scandium palladium silicide ScPdSi (P63/mmc, hexagonal) by LAK => enthalpy of formation -0.79 eV/atom
rock-salt potassium fluoride, under biaxial strain of -1.6% in the (111) plane by DFT-PBEsol => strain energy 2.035 meV atom⁻¹, ⟨σ∥⟩ (tension positive) -0.883 GPa
intermetallic Mo3Ru2Cu3 (P-4m2, tetragonal) by DFT-PBEsol => softest optical mode frequency at q = 0 (negative if unstable) 110.7 cm-1, phonon-limited in-plane resistivity ρab at room temperature 75.93 μΩ cm, phonon resistivity ρph parallel to c at room temperature 75.72 μΩ cm, electron-phonon interaction constant lambda 0.984, mean free path of electrons at room temperature 1.948 nm
calcium mercury antimonide CaHg2Sb2 (P-3m1, trigonal) by DFT-PBEsol => enthalpy of formation -0.33 eV/atom
C2 Ge1 V4 Zn1 (P-6m2, hexagonal) by TM => enthalpy of formation -0.51 eV/atom
ordered Sc0.5Al0.5N (R-3m, rhombohedral) by PBE0 => calculated band gap Eg 2.64 eV
K2CdSiSe4 (I-42m), on the lattice of Ag2CdSiSe4 by DFT-HSE06 => calculated minimum direct band gap 2.705 eV
C1 Si6 Sn1 (P3m1, trigonal) by PET-MAD-S 1.6 (machine-learned potential) => volume 19.1 Å³ per atom
MgPd2Ag (Fm-3m) by DFT-PBEsol (remark: without LO-TO splitting) => highest phonon wavenumber at q = 0 (without LO–TO splitting) 253 cm-1
SiGe (P-4m2), +3% uniaxial strain along [100] by PBEsol on HSE06 bands with spin–orbit coupling (remark: doubtful) => directionally averaged electron mobility at room temperature 679.0 cm2/V·s, electron mobility parallel to the applied stress at room temperature 1260 cm2/V·s, electron mobility μe at room temperature averaged over directions normal to the stress axis 388.4 cm2/V·s
τ-manganese aluminum (P4/mmm, tetragonal), under biaxial strain of -2.4% in the (110) plane by DFT-HSE06 => magnetic moment 1.81 μB per atom
zirconium tin bromide ZrSnBr8 (P2, monoclinic) by r²SCAN+D3(BJ)-ATM => low-frequency dielectric constant 7.3
BaAgAu2Ga (I-4m2) by r²SCAN+D3(BJ)-ATM+SOC => volume 23.4 Å³ per atom
scandium sulfide Sc2S (P63/mmc, hexagonal), constrained to the Sc2Se lattice by rMS-RPBEl => DOS within ~0.2 eV of EF 1.660 states/eV per atom
SBr (Aea2), at 2 GPa by HSE06+D3 => calculated minimum direct band gap 3.230 eV
intermetallic MgWRh2 (P4/mmm, tetragonal) by DFT-PBEsol => lattice parameter along the a axis 2.845 Å, lattice constant c 7.222 Å, mass density 11.76 g/cm^3, mean distance to the closest neighbouring atom 2.689 Å
K2NiF4-type barium orthostannate, +4.5% strain along [100], no Poisson relaxation by DFT-r2SCAN => strain energy 16.98 meV atom⁻¹, tension-positive uniaxial stress 7.225 GPa
intermetallic Sc3RuLi2 (P4/mmm, tetragonal) by optB88-vdW (remark: doubtful) => magnetic moment 0.00 μB per atom
S1 Se1 W1 (P-6m2, hexagonal) by rVV10 => calculated minimum direct band gap 0.786 eV [lab value: S1 Se1 W1 (alloy, P63/mmc): optical gap = 1.77 eV (1 layer, micro-photoluminescence peak)]
intermetallic Nb2MoCo (P4/mmm, tetragonal), uniaxially strained by +1.2% along [001] by SevenNet-l3i5 (machine-learned potential) (remark: without LO-TO splitting) => highest phonon wavenumber at q = 0 (without LO–TO splitting) 215 cm-1
iron ruthenium rhodium germanide FeRuRhGe (F-43m, cubic) by DFT (LDA) => magnetic moment 1.02 μB per atom
Ba1 Cl1 H1 S1 (P63mc, hexagonal) by DFT-PBEsol => low-frequency dielectric constant 8.4
calcium lanthanum silver arsenide CaLaAg2As2 (P-3m1, trigonal), constrained to the CaLaPd2As2 lattice by optB88-vdW => DOS within ~0.2 eV of EF 0.353 states/eV per atom
cadmium selenide (Fm-3m, cubic), at 2 GPa by DFT-r2SCAN => lattice parameter along the a axis 5.641 Å, mass density 7.083 g/cm^3, mean distance to the closest neighbouring atom 2.820 Å, minimum distance from Se to its nearest neighbors 2.820 Å, maximum first-shell Se–neighbour separation r_max 2.820 Å, change in cell volume -2.635 % [lab value: CdSe (hexagonal, P63mc) at ambient pressure: density = 5.655 g/cm³ (single crystal, 298 K)]
KCuCl2 (I-42d) by HSE12+SOC => calculated minimum direct band gap 3.515 eV, directionally averaged hole effective mass (harmonic mean) 2.016 m_e
barium cobalt zinc nitride Ba2CoZnN (P4/mmm, tetragonal) by DFT-PBEsol => bulk modulus B0 60 GPa
intermetallic VPd2Zn (P4/mmm, tetragonal) by DFT-PBEsol (remark: doubtful) => electron-phonon interaction constant lambda 0.342
ScInN2 (R3m) by DFT-PBEsol => electron effective mass 0.20 m_e
Au1 Ga1 Se1 Te1 (I212121, orthorhombic) by vdW-DF3-opt2 (remark: doubtful: the cell and its end members may not have kept one structure) => energy relative to the composition-weighted average of AuGaTe2 and AuGaSe2 in their I-42d forms 15.81 meV atom⁻¹
lead cadmium telluride PbCd2Te3 (Cc, monoclinic) by DFT-PBEsol => bulk modulus B0 20 GPa
titanium vanadium carbide Ti3VC4 (Pm-3m, cubic) by r²SCAN-L => enthalpy of formation -0.89 eV/atom
ordered Sc0.6In0.4N (I4/mmm, tetragonal) by DFT-PBEsol (remark: without LO-TO splitting) => highest phonon wavenumber at q = 0 (without LO–TO splitting) 611 cm-1